DFT results

| Formula | Space group | System | experimental value | Theory | Result |
|---|---|---|---|---|---|
| ordered Mg0.5Hg0.5Se0.75Te0.25 | P3m1 | - | - | DFT-PBE | crystallographic density D_x 5.537 g/cm^3; average nearest-neighbour interatomic distance 2.663 Å; unit-cell edge length a 4.430 Å; lattice parameter c 14.37 Å; average nearest-neighbor distance at the 4-coordinate Hg site 2.733 Å |
| InSc3O6 | Cm | - | - | DFT-PBEsol | crystallographic density D_x 4.700 g/cm^3; average nearest-neighbour interatomic distance 2.039 Å; unit-cell edge length a 11.89 Å; b 3.176 Å; lattice parameter c 6.769 Å; lattice parameter β (conventional cell) 107.2 degrees |
| V6SiAs | Pm-3 | -0.5% [001] uniaxial strain | - | DFT (r2SCAN) | crystallographic density D_x 6.558 g/cm^3; average nearest-neighbour interatomic distance 2.382 Å; shortest Si–neighbor distance in the first coordination shell 2.608 Å; largest Si–ligand distance in the first coordination shell 2.619 Å; mean strain normal to the load axis 0.140 % |
| GaBi5 | P-62m | - | - | DFT-PBEsol | crystallographic density D_x 10.77 g/cm^3; average nearest-neighbour interatomic distance 3.316 Å; unit-cell edge length a 5.984 Å; lattice parameter c 5.545 Å; average nearest-neighbor distance at the 12-coordinate Ga site 3.396 Å |
| vacancy-ordered double perovskite Rb2SeBr6 | - | - | - | DFT (r2SCAN) | crystallographic density D_x 4.040 g/cm^3; average nearest-neighbour interatomic distance 2.846 Å; unit-cell edge length a 10.62 Å; average nearest-neighbor distance at the 12-coordinate Rb site 3.757 Å |
| TiAlC2 | P4/mmm | - | - | DFT-PBEsol | crystallographic density D_x 4.178 g/cm^3; average nearest-neighbour interatomic distance 2.137 Å; unit-cell edge length a 3.023 Å; lattice parameter c 4.301 Å; average nearest-neighbor distance at the 6-coordinate Al site 2.142 Å |
| ordered SnSe0.5Te1.5 | P-6m2 | - | - | rev-vdW-DF2 | crystallographic density D_x 6.493 g/cm^3; average nearest-neighbour interatomic distance 3.010 Å; unit-cell edge length a 4.103 Å; lattice parameter c 24.52 Å; average nearest-neighbor distance at the 6-coordinate Sn site 3.026 Å |
| MgCdPCl | Pmm2 | - | - | DFT-PBE | crystallographic density D_x 3.103 g/cm^3; average nearest-neighbour interatomic distance 2.496 Å; unit-cell edge length a 4.395 Å; b 4.412 Å; lattice parameter c 5.607 Å; average nearest-neighbor distance at the 2-coordinate Mg site 2.498 Å |
| cubic TaN | - | - | density = 15.6 g/cm³ (δ, fcc), a = 4.33 Å (powder) | DFT-PBEsol | crystallographic density D_x 15.42 g/cm^3; average nearest-neighbour interatomic distance 2.189 Å; unit-cell edge length a 4.379 Å; average nearest-neighbor distance at the 6-coordinate Ta site 2.189 Å |
| hexagonal YPdAl | P-62m | - | a = 7.22, c = 3.943 Å (300 K, X-ray powder diffraction) | DFT-PBEsol | crystallographic density D_x 6.359 g/cm^3; average nearest-neighbour interatomic distance 2.753 Å; unit-cell edge length a 7.067 Å; lattice parameter c 4.027 Å; average Pd-site bond length (first coordination sphere) 2.807 Å |
| B4AsSb3 | Amm2 | - | - | DFT-PBEsol | crystallographic density D_x 5.998 g/cm^3; average nearest-neighbour interatomic distance 2.166 Å; unit-cell edge length a 3.616 Å; b 7.233 Å; lattice parameter c 10.24 Å; average nearest-neighbor distance at the 4-coordinate B site 2.216 Å |
| HfSi | Cmmm | - | HfSi (Pnma): density = 10.28 g/cm³ (X-ray) | DFT-PBEsol | crystallographic density D_x 10.13 g/cm^3; average nearest-neighbour interatomic distance 2.720 Å; unit-cell edge length a 3.868 Å; b 4.579 Å; lattice parameter c 3.824 Å; average nearest-neighbor distance at the 12-coordinate Hf site 2.900 Å |